formula  space group  functional  result  experiment
tetragonal GeSc$_{2}$S$_{4}$  No. 119  LDA  volume 19.3 Å³/atom  -
PbVNAs  P3m1  LDA  formation energy -0.31 eV/atom  -
trigonal ordered Cd$_{0.25}$Zn$_{0.75}$S  No. 156  PBE0@PBE  theoretical band gap 3.36 eV  Cd0.25Zn0.75S (alloy, P63mc): band gap = 3.2 eV (film, optical absorption)
cubic Al$_{4}$PN$_{3}$  No. 215  MACE-MPA-0 (machine-learned potential)  formation energy -0.98 eV/atom  -